First-principles data

optPBE-vdW predicts that P incorporated on the N sublattice (PN) (site 1 of 3) in a sheet of CuB2C8N8 (copper(II) tetracyanidoborate) (sublattice concentration 1/8) (remark: doubtful) has an EA of 6.2 eV.
DFT-PBEsol gives a neutral Tl antisite on the Ag site (TlAg) in PdAgTl2Cl6 (space group Fm-3m) (40-atom supercell, referenced to the pure elements) a formation enthalpy of -0.4 eV.
optB88-vdW predicts that PdN2O6 (space group P21/c) (remark: doubtful) has a direction-averaged hole mass mh (harmonic mean) of 3.515 m_e.
rVV10 predicts that a sheet of IrSF (space group P3m1) (4 layers) (remark: doubtful) has a work function of 4.1 eV.
DFT-r2SCAN predicts that a neutral Ge vacancy defect (VGe) in PtGeTe (space group P213) (calculated in a cell of 24 atoms) has a theoretical max. energy gap near EF of 0.272 eV and a theoretical highest occupied to lowest unoccupied eigenvalue gap of 0.272 eV.
DFT-r2SCAN predicts that a neutral Zr antisite on the In site (ZrIn) in Zr2InC (space group R-3m) (calculated in a cell of 52 atoms) has an average outward relaxation of the first-neighbor shell around the defect of -0.038 Å and a maximum host-atom displacement Δr_max of 0.105 Å.
MS-B86bl predicts that the (11-20) surface of PbSn2Se2Te (space group P3m1) (4.3 Å film) has an ionization energy of 4.7 eV.
BEEF-vdW predicts that Nb incorporated on the Cd sublattice (NbCd) in wurtz-stannite Ag2CdSiS4 (sublattice concentration 1/4) has a total spin magnetic moment of the cell of 1.075 Bohr magnetons and a maximum local spin moment of 0.740 Bohr magnetons.
DFT-HSE06 predicts that a (101)-cut slab of V8Sn (~12 Å slab cut parallel to {310} of the cubic parent structure, with Ge occupying the outermost Sn sites) has a work function of 3.5 eV.
DFT-r2SCAN gives Li2AgBiCl6 (space group R3) a unit-cell edge length a of 6.673 Å and a unit cell dimension c of 18.06 Å.
DFT-PBEsol gives a neutral Cs vacancy in Cs2KRhF6 (space group Fm-3m) (40-atom cell, from the pure elements) a formation enthalpy of 3.8 eV.
DFT-PBEsol predicts that Ag5Ga4 (space group I4/mmm) (remark: without LO-TO splitting) has an ω_max(Γ) of 165 cm-1.
TM gives Pt incorporated on the Zn sublattice (PtZn) in wurtzite-derived Zn2PN3 (sublattice concentration 1/12) (remark: doubtful: it includes the strain energy of another functional's geometry) an energy of substitution of 4.0 eV.
MS0 predicts that Hf6BGe2 (space group P31m) has a density of states N(E) averaged over approximately EF ± 0.4 eV of 0.664 states/eV per atom.
DFT-HSE06 gives the (1 0 0) face of Mg3ZnGa4 (space group Immm) (thickness t = 4.5 Å) (remark: doubtful: it includes the strain energy of another functional's geometry) a specific surface energy of 0.6 J/m².
DFT-r2SCAN gives the (1 0 0) face of CsPb2Cl5 (space group Immm) (thickness t = 8.7 Å) an ionization energy of 6.6 eV.
r2SCAN+rVV10 predicts that Sn incorporated on the Ga sublattice (SnGa) in MnGaGe (space group P4/nmm) (sublattice concentration 1/8) has a density of states N(E) averaged over approximately EF ± 0.4 eV of 0.442 states/eV per atom, a spin polarization around the Fermi energy of -26.57 % and a maximum local spin moment of 3.439 Bohr magnetons.
N12 predicts that the (010) surface of BaAg5Zn2 (space group Immm) (11.4 Å film) (remark: doubtful) has a density of states N(E) averaged over approximately EF ± 0.2 eV of 0.411 states/eV per atom.
rev-vdW-DF2 gives S incorporated on the Te sublattice (STe) (site 2 of 3) in SbTe (space group P-3m1) (sublattice concentration 1/24) (remark: doubtful) an energy of substitution of -0.2 eV.
SOGGA predicts that the (0 0 1) face of Mg2InBi (space group Pmmn) (thickness t = 10.5 Å) has a work function of 3.6 eV.
DFT-PBEsol predicts that Ta incorporated on the Ti sublattice (TaTi) (site 3 of 3) in Ti5B6 (space group Cmmm) (sublattice concentration 1/20) (remark: doubtful: the average over energy may be far from the value at the Fermi level itself, and can even change the other way) has a density of states N(E) averaged over approximately EF ± 0.4 eV of 0.452 states/eV per atom.
r2SCAN+D3(BJ) predicts that the (1 0 0) face of CsRb4Br5 (space group I4/mmm) (thickness t = 9.8 Å) has an EA of 1.2 eV.
HSEsol gives the (0 1 0) face of MnFeS3 (space group P21/m) (thickness t = 9.7 Å) a magnetic moment per atom of 1.0 Bohr magnetons per atom.
DFT-HSE06 predicts that the (110) surface of LaAu2 (space group Imma) (7.8 Å film) has a theoretical band gap Eg of 0.0 eV.
DFT (LDA) gives Co3Ni3Cu (space group P63/m) (remark: doubtful: it includes the strain energy of another functional's geometry) a ΔHf of 0.1 eV per atom.
DFT-r2SCAN predicts that the (1 0 0) face of Ti2Pd3 (space group Cmcm) (thickness t = 14.1 Å) has a ⟨dNN⟩ of 2.627 Å, a slab thickness between the outermost nuclei of 12.81 Å and a closest atom–atom distance of 2.610 Å.
HISS gives InAlAsSb (space group R3m) a theoretical band gap Eg of 0.6 eV.
DFT-PBEsol gives Y5S6 (space group C2/m) an atomic volume of 22 A^3/atom.
DFT-r2SCAN predicts that S incorporated on the O sublattice (SO) (3-fold site) in benitoite-type BaSi4O9 (sublattice concentration 1/18) (remark: doubtful) has an energy of substitution of 4.2 eV.
DFT-PBEsol predicts that a neutral F vacancy defect (VF) (site 1 of 6) in Ag3SbF12 (space group P-1) (32-atom supercell, referenced to the pure elements) has a formation enthalpy of 1.7 eV.
vdW-DF-C09 gives the (1 1 0) face of WPtNi (space group I4mm) (thickness t = 3.8 Å) (remark: doubtful: it includes the strain energy of another functional's geometry) a specific surface energy of 3.2 J/m².
TASK gives S incorporated on the O sublattice (SO) (next to 1 Ga and 2 Ta) in wolframite-type gallium orthotantalate (x_S = 6.25%) a theoretical max. energy gap near EF of 3.270 eV and a theoretical highest occupied to lowest unoccupied eigenvalue gap of 3.270 eV. Measurements on undoped GaTaO4 (P2/c) find a band gap of 4.61 eV (powder, diffuse reflectance).